First-principles data

sodium osmium fluoride NaOsF6 [R-3] by DFT (PBEsol) -> hole mass (harmonic mean over directions) 5.515 m_e, largest spin moment on one atom 1.585 μB
RuCo2Ag intermetallic [P3m1], under an applied pressure of 9 GPa by LAK (remark: doubtful: the run may have ended in a false, metastable or unconverged electronic or spin state) -> net moment 1.1 μB per atom
Mg2Rh3In intermetallic [Cmmm], -1.5% strain applied along the [100] axis by DFT (PBEsol) (remark: without LO-TO splitting) -> top optical phonon 318 cm⁻¹
CdSnAsSb [Cm] by r2SCAN meta-GGA -> volume 32 Å³ per atom
stannite Cu2CdSnSe4 [I-42m], -1.2% biaxial strain in the (100) plane by DFT (PBEsol) -> volume 24 Å³ per atom [measured: unstrained Cu2CdSnSe4 (I-42m): volume = 24.26 Å³/atom (diffraction)]
ZrHfMo intermetallic [P3m1] by r2SCAN meta-GGA -> lowest optical phonon at the zone centre (negative if imaginary) 87.05 cm⁻¹
lanthanum lithium copper silicide La2LiCuSi2 [P-6m2] by HSE06 hybrid DFT -> bulk modulus 71 GPa
Cu2HgIn2S5 [Cm] by HSE06 hybrid DFT -> hole mass (harmonic mean over directions) 0.406 m_e
lanthanum cobalt aluminum boride LaCo2Al2B [P4/mmm] by HSE06 hybrid DFT -> volume 15 Å³ per atom
ZnGePSb [Cc] by PET-OMat-S (machine-learned potential) -> volume 25 Å³ per atom
ordered Rb0.5K0.5TlBr2 [P2/m] by HSE06 hybrid DFT -> highest zone-centre vibration of the computed cell 104.4 cm⁻¹
ordered Mg0.5Hg0.5S0.25Se0.75 [P3m1], -2% biaxial strain parallel to (10-10) by DFT (PBEsol) (remark: doubtful: the gap is so narrow that the bands may be crossed or inverted) -> calculated smallest direct gap 0.031 eV
strontium aluminum oxide Sr3AlO [Pm-3m] by DFT-LDA -> volume 26 Å³ per atom
lanthanum indate [P6_3/mmc] by M06 -> calculated smallest direct gap 4.273 eV
hafnium niobium platinum selenide HfNbPtSe6 [P3m1] by rVV10 -> volume 24 Å³ per atom
Sn2GeSi5 [Cmm2] by HSE03 -> calculated smallest direct gap 0.576 eV
BaHN [I4mm] by r2SCAN+D3(BJ) -> volume 17 Å³ per atom
NbCoCu4 intermetallic [F-43m] by HSE06 hybrid DFT -> lowest optical phonon at the zone centre (negative if imaginary) 63.50 cm⁻¹
calcium metagermanate perovskite [Pnma], +0.5% strain applied along the [001] axis by HISS -> calculated band gap 4.8 eV
ordered Sc0.625In0.375N [Immm] by r2SCAN meta-GGA -> energy of formation -1.3 eV per atom
Y2AsN [P4/mmm] by r2SCAN meta-GGA -> highest zone-centre vibration of the computed cell 287.0 cm⁻¹
B8 barium oxide, +1% biaxial strain parallel to (10-10) by PET-OMAD-S+D3(BJ) (machine-learned potential) -> lowest optical phonon at the zone centre (negative if imaginary) 83.96 cm⁻¹, mean lattice thermal conductivity at 300 K 4.698 W/(m K), lattice thermal conductivity across the c axis at 300 K 4.070 W/(m K), lattice thermal conductivity along the c axis at 300 K 5.956 W/(m K), mean lattice thermal conductivity at 300 K with a single isotope of each element 4.709 W/(m K) [measured: unstrained BaO (Fm-3m): thermal conductivity = 2.3 W/(m K) (300 K), thermal conductivity = 3 W/(m K) (ceramic, 298 K)]
barium gallium tantalum oxide Ba2GaTaO6 [P4/mmm] by DFT (PBEsol) -> shear modulus (Hill average) 102.7 GPa, Young's modulus (Hill average) 254.6 GPa, elastic constant C11 332.3 GPa, elastic constant C12 103.0 GPa, elastic constant C13 100.0 GPa
strontium tin lead oxide Sr2SnPbO6 [Cm] by SevenNet-l3i5+D3(BJ) (machine-learned potential) -> shear modulus (Hill average) 27.99 GPa, Young's modulus (Hill average) 76.66 GPa, highest zone-centre vibration of the computed cell 622.5 cm⁻¹, energy of mixing from SrSnO3 and SrPbO3 in the C2/m structure 4.834 meV/atom, Poisson's ratio (Hill average) 0.369, longitudinal speed of sound in a polycrystal 4.660 km/s